RS-DDH gives the Re<sub>Ti</sub> defect in titanium dioxide-II (site fraction 1/8) a calculated largest spacing between adjacent energy levels near the Fermi level of 1.992 eV, a calculated energy separation between the highest filled and lowest empty states of 1.992 eV, a total spin magnetic moment of the cell of 3 μ_B and a maximum atom-resolved spin moment of 2.394 μ_B. In the lab, TiO2 (Pbcn) shows an optical gap of 3.18 eV (nanostructure, roughly, taken as an indirect gap, at an unstated temperature, by EELS and diffuse reflectance, on a nanocrystalline powder).
PET-MAD-S 1.6 (machine-learned potential) predicts that the (11-20) Li<sub>4</sub>SrBi<sub>2</sub> surface [R-3m] (7.2 Å thin film) has an E<sub>surf</sub> of 0.68 J/m^2.
r2SCAN predicts that a (100) film of ZrPd<sub>2</sub>Zn<sub>2</sub> (thickness: approx. 11 Å, indexing: ordered cell, substitution: Ni for outermost Pd) has a DOS within ~0.2 eV of E<sub>F</sub> of 0.708 states/eV per atom.
BLYP predicts that the Na<sub>Sr</sub> defect in Sr<sub>2</sub>MgAg<sub>3</sub>Bi<sub>4</sub> [C222] (site fraction 1/6) has a DOS within ~0.4 eV of E<sub>F</sub> of 0.162 states/eV per atom.
HSE06 predicts that LiNaPb2BrCl5 [P1] has a density ρ of 4.141 g/cm3, an average nearest-neighbor distance ⟨d<sub>NN</sub>⟩ of 2.687 angstrom, an a-axis length of 7.120 angstrom, a b of 7.200 angstrom, a lattice constant c of 7.522 angstrom and a mean interatomic distance between chlorine and its 4 nearest neighbouring atoms of 2.825 angstrom.
PBEsol gives the V<sub>Cl</sub> (q = 0) defect in PbFCl-type calcium hydride chloride (48-atom supercell) a total spin magnetic moment of the cell of 1 μ_B and a maximum atom-resolved spin moment of 0.031 μ_B.
SevenNet-0 (machine-learned potential) gives CsLaTe<sub>2</sub> [R3m] (remark: without LO-TO splitting) a highest Γ-point phonon frequency of 114 1/cm.
r2SCAN predicts that the Pd<sub>i</sub> (q = 0) defect in YPt<sub>2</sub>Pd [P4/mmm] (32-atom supercell) has a largest displacement of a host atom of 0.799 angstrom.